- Zr4Al3C6 [P63/mmc, No. 194]: DFT-r2SCAN formation energy per atom -0.7 eV per atom
- ZrCoSi3 [Cmmm, No. 65]: DFT-r2SCAN elongation of the equilibrium crystal shape 1.19, Wulff shape flatness 1.03, Wulff area ratio A_{hkl}/A_total for the dominant form 52 %, Wulff-averaged surface energy 1.852 J/m², E_form (5 nm NP) -0.394 eV per atom, sphericity Ψ of the equilibrium particle shape 0.93
- KGe3As3 [Pnma]: HSEsol computed energy band gap 1.4 eV
- Mg3Pt [P63/mmc]: DFT-r2SCAN formation energy per atom -0.6 eV per atom [observed: Mg3Pt (P63cm): formation enthalpy = -215.6 kJ/mol (powder, 298 K, solution calorimetry)]
- BaSiN2 [Cmce, No. 64]: DFT-HSE06 cell volume per atom 15 Å³/atom [observed: volume = 15.09 Å³/atom (150 K, diffraction)]
- Ti2Si [P-62m, No. 189]: DFT-r2SCAN E_form of the lowest-energy stoichiometric antisite pair 3.49 eV
- Ga7Ti8SbF48 [P-1, No. 2]: r2SCAN+U formation energy per atom -3.3 eV per atom
- Nb3WSe8 [Cm, No. 8], scheme: MBD-FI, parts: layers: HSE06+MBD-FI (on r2SCAN+rVV10's structures) HSE06+MBD-FI exfoliation energy 22.65 meV Å⁻²
- NaYIrO4 [Pnma]: DFT-r2SCAN (remark: without spin-orbit coupling) computed energy band gap 0.0 eV
- MnSn7O16 [R-3, No. 148]: r2SCANh (remark: the magnetic order is undecided) net spin moment 0.1 μ_B/atom
- Al5As3Se3 [Cm, No. 8]: r2SCAN+rVV10 cell volume per atom 24 Å³/atom
- HgGa4Sb4Te [R3m, No. 160]: r2SCAN+rVV10 formation energy per atom -0.2 eV per atom
- CsSmW2O8 [C2/c, No. 15], neutral Va_O, O-rich conditions: DFT-r2SCAN formation energy E_f 5.5 eV
- Ag8Cu8Hg7NiGe8S32 [C2]: DFT-r2SCAN formation energy per atom -0.3 eV per atom
- CdSb2O6 [P-31m, No. 162]: DFT-HSE06 formation energy per atom -1.4 eV per atom
- LiGeSbSe3 [P1]: DFT-HSE06 computed smallest valence-to-conduction band separation at the same k-point 0.64 eV, computed band gap including spin-orbit coupling 0.60 eV
- Nb4CoSi [P4/mcc], (221) surface, no spin: DFT-r2SCAN surface energy σ 2.7 J/m²
- AgCuHgGeTe4 [I-4, No. 82]: DFT-r2SCAN cell volume per atom 30 Å³/atom
- Zr3Sn4Sb2 [C2, No. 5]: DFT-r2SCAN formation energy per atom -0.5 eV per atom
- Ca16Mg7WBi16 [P1, No. 1]: r2SCAN+rVV10 net spin moment 0.0 μ_B/atom
- Dy3Lu2Se7 [C2/m, No. 12]: r2SCAN, with faces that a learned potential relaxed and DFT didn't 5 nm particle formation energy from slabs optimized with a machine learning potential rather than DFT -1.962 eV per atom
- TlSr8Al11O24Se2 [P-4], (100) surface: DFT-r2SCAN (remark: may be polar) surface energy σ 1.1 J/m²
- Ca3Pd4Ge4 [Immm, No. 71]: DFT-r2SCAN compression modulus 95 GPa
- Zn3Cr3O8 [R-3m, No. 166]: r2SCAN+rVV10 net spin moment 0.6 μ_B/atom